Simulation summary

We ran PBEsol on Eu2PtAu [Fm-3m] (-1.2% biaxial strain in the (001) plane) and found that its volume is 22.6 Å³/atom.
When hexagonal CdTe is calculated with PBE, the volume is 36.3 Å³/atom. Experimentally, CdTe (F-43m) has a volume of 34.01 Å³/atom (diffraction).
When Cd2SSe [Pm] is calculated with Stillinger-Weber (force field), the volume is 26.2 Å³/atom.
When TaC [P63/mmc] is calculated with PBEsol, the volume is 12.9 Å³/atom. As measured, TaC (Fm-3m) has a volume of 11.04 Å³/atom (diffraction).
We ran PBEsol on layered hexagonal ScN and found that its volume is 13.1 Å³/atom. As measured, ScN (Fm-3m) has a volume of 10.94 Å³/atom (diffraction).
We ran r2SCAN on In2GaAs2Sb [P-3m1] (-2.4% biaxial strain in the (0001) plane) and found that its volume is 22.7 Å³/atom.
When Sb2SSeTe [R3m] (+1.5% biaxial strain in the (0001) plane) is calculated with rVV10, the volume is 29.2 Å³/atom.
We ran PBEsol on γ-WO3 (+1.2% biaxial strain in the (100) plane) and found that its volume is 14.0 Å³/atom. In the lab, unstrained WO3 (P21/c) shows a volume of 13.22 Å³/atom (diffraction).
When In3GaSbAs3 [Pm] (-0.75% biaxial strain in the (001) plane) is calculated with PBE, the volume is 29.4 Å³/atom.
We ran PBE+U on Li3Fe3TiO8 [R-3m] and found that its volume is 10.1 Å³/atom.
We ran PBE on Ba2SbI [P4/mmm] and found that its volume is 45.2 Å³/atom.
We ran PET-OMat-S (machine-learned potential) on Sr3Zr3In2N2 [P-4m2] (-1.2% biaxial strain in the (001) plane) and found that its volume is 22.6 Å³/atom.
When NbW2Mo2 [Fmmm] (+1% uniaxial strain along [100]) is calculated with PET-MAD-S 1.6 (machine-learned potential), the volume is 16.4 Å³/atom.
We ran PBEsol on Mg2CuZnO4 [P4mm] and found that its volume is 9.4 Å³/atom.
We ran SevenNet-l3i5 (machine-learned potential) on NbRuCo3Cu3 [P-4m2] and found that its volume is 12.3 Å³/atom.
When Ga2PAs [R3m] is calculated with PET-OMAD-S (machine-learned potential), the volume is 21.4 Å³/atom.
When KCaI3 [Pm-3m] is calculated with PBEsol, the volume is 44.5 Å³/atom.
When MgSiPAs [R3m] (+3% biaxial strain in the (0001) plane) is calculated with LAK, the volume is 23.9 Å³/atom.
When Cu4SnN4 [P-43m] is calculated with r2SCAN+D3(BJ), the volume is 11.8 Å³/atom.
We ran PBEsol+D3(BJ) on ScGaO3 [R32] (at 4 GPa) and found that its volume is 10.3 Å³/atom.
When PdIrSi2 [P21/m] is calculated with PBE, the volume is 14.9 Å³/atom.
When corundum-type In2O3 [R-3c] (+3.6% biaxial strain in the (0001) plane) is calculated with PBE, the volume is 13.8 Å³/atom. Experimentally, unstrained In2O3 (R-3c) has a volume of 12.61 Å³/atom (diffraction).
We ran PET-OMat-S (machine-learned potential) on anti-CdI2-type Ta2C and found that its volume is 13.9 Å³/atom. Experimentally, it has a volume of 13.77 Å³/atom (293 K, diffraction).
When PtNiO4 [C2/m] (-1% biaxial strain in the (100) plane) is calculated with PBE+D3(BJ), the volume is 11.1 Å³/atom.